DFT results

Q: What does GGA-PBEsol give for PNbS4 (Cm, monoclinic)?
A: The directionally averaged hole effective mass (harmonic mean) is 0.636 mₑ.

Q: What does GGA-PBEsol give for lanthanum yttrium oxide (P3m1, trigonal) (biaxial ε_∥ = -3.6%, (0001) plane)?
A: The a-axis length is 3.643 Å, the c-axis length is 6.165 Å, the D_calc is 6.464 g/cc, the average distance from each atom to its closest neighbor is 2.286 Å and the lattice strain perpendicular to the (0001) planes is 4.258 %.

Q: What does GGA-PBE give for an isolated sheet of MgCaCl4?
A: The a-axis length is 3.878 Å, the b is 6.775 Å, the average distance from each atom to its closest neighbor is 2.576 Å and the height difference Δz between the highest and lowest atoms is 2.827 Å.

Q: What does rev-vdW-DF2 give for ordered Sn0.4Ge0.6Se (C2/m, monoclinic) (biaxial ε_∥ = +2%, (001) plane)?
A: The strain-induced change in total energy is 6.480 meV atom⁻¹ and the half-trace of the in-plane stress tensor (compression negative) is 1.986 GPa.

In the lab, unstrained ZnCO3 (R-3c) shows a volume of 9.39 Å³/atom (diffraction).
Task: estimate the GGA-PBE result for smithsonite (zinc carbonate) (R-3c, rhombohedral) (biaxial ε_∥ = -1%, (10-10) plane).
Answer: V/N 9.7 Å³/atom

Task: estimate the GFN1-xTB (tight binding) result for ordered AgCl0.75Br0.25 (P4/mmm, tetragonal).
Answer: computed bandgap energy 0.77 eV

Q: What does r²SCAN give for VNb5N6 (P-6m2, hexagonal) (biaxial ε_∥ = +2%, (11-20) plane)?
A: The density of states N(E) averaged over approximately E_F ± 0.4 eV is 0.232 states/eV per atom.

Task: estimate the GGA-PBEsol result for GeSiO4 (P321) (+1% uniaxial strain along [0001]).
Answer: strain-induced change in total energy 0.884 meV atom⁻¹ and longitudinal stress in uniaxial tension (+) or compression (−) 1.740 GPa

Task: estimate the GGA-PBEsol result for In2GaAlO6 (R3, rhombohedral) (-1.5% strain applied along the [11-20] axis).
Answer: strain-induced change in total energy 2.006 meV atom⁻¹ and longitudinal stress in uniaxial tension (+) or compression (−) -3.826 GPa

Task: estimate the GGA-PBE result for Cu2CdTiTe4 (I-42m, tetragonal) (+1% strain applied along the [110] axis).
Answer: strain-induced change in total energy 0.349 meV atom⁻¹ and longitudinal stress in uniaxial tension (+) or compression (−) 0.397 GPa

Q: What does rev-vdW-DF2 give for diselenium dibromide (Aea2, orthorhombic) (under an applied pressure of 2 GPa)?
A: The maximum first-shell Br–neighbour separation r_max is 2.526 Å and the dilatation ΔV/V is -10.68 %.

Q: What does GGA-PBEsol give for B2 AlRh?
A: The bulk elastic modulus is 213 GPa.

Task: estimate the GGA-PBEsol result for Rb2PbCdCl6 (P4/mmm, tetragonal).
Answer: D_calc 3.683 g/cc, average distance from each atom to its closest neighbor 2.835 Å, a-axis length 5.455 Å, c-axis length 10.65 Å and average of the 12 shortest interatomic distances from the Rb site 3.832 Å

Q: What does LDA give for Hf3AlC (Pm-3m)?
A: The formation energy is -0.54 eV per atom.

Task: estimate the GGA-PBE result for TaTi2VSi4 (Pmmm, orthorhombic) (biaxial ε_∥ = -3.6%, (001) plane).
Answer: a-axis length 3.399 Å, b 4.268 Å, c-axis length 7.768 Å, D_calc 6.483 g/cc, average distance from each atom to its closest neighbor 2.559 Å and shortest Si–neighbor distance in the first coordination shell 2.536 Å

Q: What does PET-OMat-S (machine-learned potential) give for Zr3VC4 (Pm-3m, cubic) (lattice fixed to that of Zr3TaC4)?
A: The isotropic shear modulus μ (Hill approximation) is 146.8 GPa, the polycrystalline Young's modulus (Hill) is 353.4 GPa, the stiffness matrix element C11 is 405.7 GPa, the stiffness matrix element C12 is 94.77 GPa, the stiffness matrix element C44 is 141.3 GPa and the Poisson's ratio (Voigt–Reuss–Hill average) is 0.203.

As measured, BNbO4 (I41/amd) has a volume of 8.81 Å³/atom (diffraction).
Q: What does GGA-PBEsol give for zircon-type BNbO4?
A: The V/N is 8.8 Å³/atom.

Q: What does GGA-PBE give for Ru4CSi3 (R3, rhombohedral)?
A: The V/N is 12.7 Å³/atom.

Q: What does LDA give for RuSi2 (Fm-3m, cubic) (remark: without LO-TO splitting)?
A: The highest Γ-point phonon frequency is 268 1/cm.

Q: What does SevenNet-l3i5+D3(BJ) (machine-learned potential) give for Cu2InAlO4 (P-3m1)?
A: The lowest optical phonon frequency at Γ (imaginary shown as negative) is 51.51 1/cm.

Q: What does GGA-PBEsol give for Sn3GeO8 (C2/m) (-4.5% uniaxial strain along [100], other dimensions held)?
A: The electron effective mass m* is 0.18 mₑ.

Q: What does MACE-MPA-0 (machine-learned potential) give for CdMnSe2 (R-3m)?
A: The bulk elastic modulus is 64 GPa.

Q: What does r²SCAN give for WTaS3Se (P3m1)?
A: The density of states N(E) averaged over approximately E_F ± 0.2 eV is 0.389 states/eV per atom.

Q: What does GGA-PBE give for an isolated sheet of vanadium(III) chloride?
A: The density of states N(E) averaged over approximately E_F ± 0.2 eV is 0.978 states/eV per atom, the electron spin polarization in an energy window around E_F is 100 % and the maximum spin magnetic moment on a single atom is 1.682 μB.

Task: estimate the PBE+D3(BJ) result for Ga4TeSeS2 (P3m1, trigonal) (biaxial ε_∥ = +0.8%, (0001) plane) (remark: doubtful: the gap is so narrow that the bands may be inverted).
Answer: directionally averaged hole effective mass (harmonic mean) 0.250 mₑ

Q: What does PET-OMat-S (machine-learned potential) give for HfTa2N3 (P-3m1, trigonal)?
A: The stiffness matrix element C44 is 162.3 GPa, the Poisson's ratio (Voigt–Reuss–Hill average) is 0.373, the v_L (polycrystal) is 5.199 km/s, the transverse sound velocity v_t of the polycrystalline aggregate is 2.338 km/s and the Debye temperature (elastic) is 352.3 K.

Q: What does PBE+U give for Sr3Eu2Ga9 (R-3m, rhombohedral)?
A: The formation energy is -0.44 eV per atom.

As measured, PbS0.5Se0.5 (alloy, Fm-3m) at ambient pressure has a band gap of 0.33 eV (300 K).
Q: What does PBE+rVV10L give for ordered PbS0.5Se0.5 (Pmmn, orthorhombic) (under an applied pressure of 1.5 GPa)?
A: The computed bandgap energy is 0.32 eV.

Q: What does r²SCAN give for TaNO (C2/m, monoclinic) (biaxial ε_∥ = -0.8%, (001) plane)?
A: The maximum first-shell O–neighbour separation r_max is 1.964 Å and the lattice strain perpendicular to the (001) planes is 0.496 %.

Task: estimate the LDA result for Ta6WC7 (C2/m).
Answer: formation energy -0.61 eV per atom

Q: What does GGA-PBE give for Zn5S2Se2Te (R3m, rhombohedral)?
A: The computed bandgap energy is 0.24 eV.

Q: What does EAM (force field) give for Fe2Co3Cu3 (P4mm, tetragonal)?
A: The stiffness matrix element C44 is 84.50 GPa.